Computed values

Formula & Space group & Case & Method & Remark & Result & experiment \\
\hline
hafnium disulfide (HfS2) & Pca2_1 & - & PBE & - & total energy with respect to the P42/nmc structure -129.3 meV per atom & - \\
half-Heusler TiCoAs & F-43m & - & PBE & doubtful & harmonic mean of the directional hole effective masses 0.714 m0 & - \\
Te2 Tl1 Y1 & I4/mcm & - & PBEsol & doubtful: the cell is unstable against strain in DFT & C11 33.60 GPa; C12 7.47 GPa; C13 13.40 GPa; C33 70.73 GPa; C44 -37.94 GPa & - \\
CuZnO2 & P3m1 & - & MACE-MPA-0 (machine-learned potential) & without LO-TO splitting & ω_max(Γ) 441 cm-1 & - \\
Ag2 Ge1 Li4 Zn1 & R3m & under uniaxial strain of +1.5% in the [0001] direction & PBE & - & mean density of states in a window of roughly ±0.2 eV centred on EF 0.265 states/eV per atom & - \\
MgHgIn4S8 & F-43m & +4.5% biaxial strain in the (110) plane & GLLB-SC & - & calculated Eg (direct) 1.330 eV & - \\
K1 O4 Pb1 V1 & Pnma & - & PBE+U & - & magnetic moment per atom 0.00 μB/atom & - \\
Li1 Na1 O6 Ta2 & R3 & uniaxially strained by +1.5% along [0001], zero transverse strain & PBE & - & calculated Eg (direct) 3.356 eV & - \\
K1 La1 O6 Sr1 Te1 & F-43m & - & PBE & - & ρ_calc 5.266 g/cm3; mean distance to the closest neighbouring atom 2.183 Å; lattice parameter a 8.514 Å; K-site bond length averaged over the 6 nearest neighbours 2.334 Å & - \\
Au3 Cu5 Sb8 & P-3m1 & (0001) in-plane biaxial strain of +2% & PBEsol & - & calculated VBM–CBM gap 0.00 eV & - \\
hexagonal NiSe & P63/mmc & - & PET-OMat-S (machine-learned potential) & - & atomic volume 15.4 Å³ per atom & volume 15.51 Å³/atom (diffraction) \\
SnSiGe2 & Pm & +0.75% biaxial strain in the (100) plane & r²SCAN & - & mean density of states in a window of roughly ±0.4 eV centred on EF 0.045 states/eV per atom; energy difference ΔE with respect to the unstrained lattice 1.079 meV per atom; average in-plane stress (σxx + σyy)/2 (tensile > 0) 1.047 GPa & - \\